1T-HfSe₂ in #164 ((0001) in-plane biaxial strain of -1.5%) was studied in HSE06@PBE, where its computed band gap E_g equals 0.80 eV. Experiment gives unstrained HfSe2 (CdI2 type, P-3m1) a band gap of 1.13 eV (indirect, optical absorption). Within SevenNet-0 (machine-learned potential), Pb₂ZrSnO₆ in #25 is found to have a cell volume per atom of 14.7 Å³ per atom. Within DFT-LDA, TiMoTe₄ in #187 (strained +1.5% in shear between [112̄0] and [0001]) is found to have a D(E) averaged from about 0.2 eV below to about 0.2 eV above E_F of 0.359 states/eV per atom, a strain energy of 0.342 meV atom⁻¹ and a shear stress of 0.288 GPa. Within GLLB-SC, 8H-SiC ((0001) in-plane biaxial strain of +1.6%) is found to have a harmonic mean of the directional hole effective masses of 0.514 m_0. In experiments on unstrained SiC (6H, P63mc), the hole mass is 1 m_e. SmRuSi in #129 was studied in DFT-LDA, where its D(E) averaged from about 0.2 eV below to about 0.2 eV above E_F equals 2.304 states/eV per atom, its spin polarization ratio near the Fermi energy equals 86.30 % and its maximum atom-resolved spin moment equals 6.185 μB. CsCl-type CaTl (strained +1.12% in shear between [001] and [110]) was studied in DFT-LDA (remark: without LO-TO splitting), where its highest optical phonon frequency at Γ equals 143 cm-1. Zr₂TiNiSi₄ in #6 ((100) in-plane biaxial strain of -4.5%) was studied in GGA-PBE, where its cell volume per atom equals 14.9 Å³ per atom. Tl₂ZnZrS₄ in #12 was studied in HSE06@PBE, where its computed band gap E_g equals 1.77 eV. Within r2SCAN meta-GGA, K₂TiMoS₆ in #123 (under 6 GPa pressure) is found to have a cell volume per atom of 20.3 Å³ per atom. Within GGA-PBE, Hg₂ZnSSe₂ in #8 is found to have a mean distance d_avg of the 4 nearest atoms from the Hg site of 2.665 Å. ThO₂ in #136 was studied in r2SCAN meta-GGA, where its wavenumber of the lowest-lying optical phonon at the Brillouin zone centre (negative if imaginary) equals 67.03 cm-1, its one-third of the trace of the high-frequency dielectric tensor equals 4.012, its zero-frequency electronic refractive index (directional average) equals 2.003 and its birefringence (n_e − n_o) equals 0.112. Experimentally, ThO2 (Fm-3m) has an electronic permittivity of 4.3 (square of refractive index above lattice frequencies). Experimentally, ThO2 (thorianite, fluorite type, Fm-3m) has a refractive index of 2.2 (at 589 nm, natural mineral, index varies). Within SCAN, PdSe2 in Pa-3 (-3% uniaxial strain along [111]) is found to have a D(E) averaged from about 0.4 eV below to about 0.4 eV above E_F of 0.534 states/eV per atom. Within Stillinger-Weber (force field), CdZn2S2Se in I-4m2 is found to have a cell volume per atom of 22.6 Å³ per atom. Within GGA-PBE, ScTaO₄ in #65 (remark: doubtful) is found to have a m_e* of 0.87 m_0. GaAl₂Sb₂As in #156 ((101̄0) in-plane biaxial strain of +3%) was studied in PET-OMAD-S (machine-learned potential) (remark: without LO-TO splitting), where its highest optical phonon frequency at Γ equals 323 cm-1. TaNbO₅ in #11 ((001) in-plane biaxial strain of -0.8%) was studied in GGA-PBE, where its harmonic mean of the directional hole effective masses equals 2.434 m_0, its strain energy equals 1.676 meV atom⁻¹ and its average in-plane stress (tensile positive) equals -2.137 GPa. diamond-cubic Ge in Fd-3m was studied in GGA-PBEsol, where its polycrystalline Poisson's ratio ν (Hill average) equals 0.212, its estimated Vickers hardness (empirical correlation) equals 7.249 GPa, its v_L (polycrystal) equals 4.988 km/s, its polycrystalline transverse sound velocity equals 3.015 km/s and its Debye characteristic temperature from elastic data equals 349.7 K. Experimentally, it has a Poisson's ratio of 0.273 (300 K), a Knoop hardness of 800 kgf/mm² (diamond, 298 K), a longitudinal speed of sound of 5.4 km/s, a transverse speed of sound of 3.1 km/s (293 K) and a Debye temperature of 374 K (pure). Within r2SCAN meta-GGA, ScCu₃Se₃ in #148 (under 15 GPa pressure) is found to have a m_e* of 0.79 m_0. In₃GaAl₂Sb₆ in #156 was studied in GGA-PBEsol, where its density equals 5.212 g/cc, its mean nearest-neighbour distance equals 2.720 Å, its cell length a equals 4.480 Å, its c-axis lattice parameter equals 21.97 Å and its mean distance d_avg of the 4 nearest atoms from the Sb site equals 2.746 Å. CaTa₂Pb₂ in #129 was studied in GGA-PBE (remark: doubtful: it includes the strain energy of another functional's geometry), where its formation energy per atom equals 0.64 eV atom⁻¹. Within MACE-MPA-0 (machine-learned potential), NaSb₂ in #12 is found to have a formation energy per atom of -0.17 eV atom⁻¹. alpha-WB (uniaxial strain ε = -4.5% along [001]) was studied in r2SCAN meta-GGA, where its cell volume per atom equals 10.2 Å³ per atom. When unstrained WB (I41/amd) is measured, the volume is 10.27 Å³/atom (diffraction). Within GGA-PBE, NiS in Fm-3m (+1.5% uniaxial strain along [111]) is found to have a maximum atom-resolved spin moment of 0.355 μB, a strain energy of 0.792 meV atom⁻¹ and a uniaxial normal stress (compression negative) of 1.354 GPa. When unstrained NiS (P63/mmc) is measured, the ordered moment is 1.45 μB (powder, for Ni, 4.2 K, neutron diffraction). Within MACE-MPA-0 (machine-learned potential), ZnTe (uniaxial strain ε = -4.5% along [110]) is found to have a cell volume per atom of 29.3 Å³ per atom. Experiment gives unstrained ZnTe (F-43m) a volume of 28.22 Å³/atom (diffraction).